Simulation summary

r²SCAN+rVV10 run on AlIMgTe2 (001) (space group No. 122) (remark: may be polar) finished: surface energy = 0.89 J/m²
r²SCAN+rVV10 run on Hf4WC4N (space group I4/m) finished: calculated band gap = 0.00 eV
DFT (r2SCAN) run on Co-Pt compound CoPt (space group No. 194) finished: largest atomic moment = 2.25 μB, magnetisation = 1.07 T, size of the spin polarisation at Fermi level = 54 %, lead of parallel spins over the best other order = 12.4 meV per magnetic atom [measured: CoPt (L1_0, P4/mmm): saturation magnetisation = 1.02 T; CoPt (P4/mmm): ordered moment = 1.7 μB (powder, for Co, neutron diffraction)]
DFT (PBEsol) run on Zr36Au17C18P (space group P-6m2) finished: volume = 16.5 Å³ per atom
DFT (r2SCAN) run on KVO3 (potassium vanadium oxide) (space group No. 57) finished: calculated band gap = 3.42 eV [measured: band gap = 3.1 eV (powder, 295 K, diffuse reflectance)]
hybrid DFT (HSE06) run on 2H-Se2V finished: calculated band gap = 0.66 eV
hybrid DFT (HSE06) run on BaCaW2O8 (barium calcium tungsten oxide) (space group No. 12) finished: volume = 19.3 Å³ per atom
DFT (r2SCAN) run on Al2BiSb (aluminum bismuth antimonide) (space group No. 122) finished: net moment = 0.00 μB per atom